First-principles data

## orthorhombic potassium sodium iodide K2NaI3 [Immm, No. 71]
PBEsol results
static dielectric constant κ: 7.8

## ScInY2N4 [C2/m]
PBEsol results
static dielectric constant κ: 49.3

## Rb2SrCd2S4 [C2/m]
r2SCAN results
static dielectric constant κ: 9.7

## Pb2O3 [P21/c]
PBEsol results
remark: doubtful
static dielectric constant κ: 29.6
experimental value: static permittivity = 15 (powder, 300 K, dielectric measurement)

## orthorhombic Mg5SSe4 [Immm, No. 71]
PBEsol results
static dielectric constant κ: 17.6

## CsI2 [C2/m], +1% biaxial strain in the (100) plane
PBEsol results
static dielectric constant κ: 10.9

## trigonal BaGaPO [P3m1, No. 156]
PBEsol results
static dielectric constant κ: 14.9

## monoclinic Ba2HgO2Cl2 [C2/m, No. 12]
r2SCAN+D3(BJ)-ATM results
static dielectric constant κ: 9.8